Simulation summary

PET-MAD-S 1.6 (machine-learned potential) run on In2Al3P2As3 in Imm2 finished: volume = 24 Å³ per atom
MACE-MPA-0 (machine-learned potential) run on SnGeSi2O8 in Imm2 finished: volume = 10 Å³ per atom
rev-vdW-DF2 run on Sc2Ge2Te5 in P-3m1, +2.25% shear strain between [1-100] and [0001] finished: mean distance to the nearest neighbour = 2.912 Å, shortest distance from Sc to its first shell of neighbours = 2.841 Å, longest distance from Sc to its first shell of neighbours = 3.082 Å
SevenNet-0 (machine-learned potential) run on germanium carbide (GeC) in P3m1 finished: energy of formation = 0.4 eV per atom
HSEsol run on ScInAl4N6 in Cm, +1.5% biaxial strain in the (010) plane finished: computed band gap = 4.0 eV
DFT (PBEsol) run on Pb2BiVO6 in P4/mmm, at 3 GPa (remark: not the ground state) finished: net moment = 0.1 μB per atom
PBE+U run on CuNiInF6 in P4_2nm finished: net moment = 0.2 μB per atom
r2SCANh run on lithium orthovanadate (Li3VO4) in Pmn2_1 finished: computed smallest direct gap = 5.269 eV [measured: optical gap = 3.87 eV (single crystal, UV-visible transmission edge)]